crystal	space group	case	method	result	experiment
silver aluminium telluride	P-3m1	+1.5% biaxial strain in the (0001) plane	PBEsol	volume per atom 24.8 Å³/atom	unstrained AgAlTe2 (I-42d): volume = 29.31 Å³/atom (diffraction)
CdTeMoO6	-	ultrathin sheet	r2SCAN	valence band maximum below the vacuum level 8.33 eV	-
In2FeF4	I4/mmm	-	HSE06	magnetization M 0.57 μ_B/atom	-
CsInClBr	P4mm	-	MACE-MPA-0 (machine-learned potential)	volume per atom 35.5 Å³/atom	-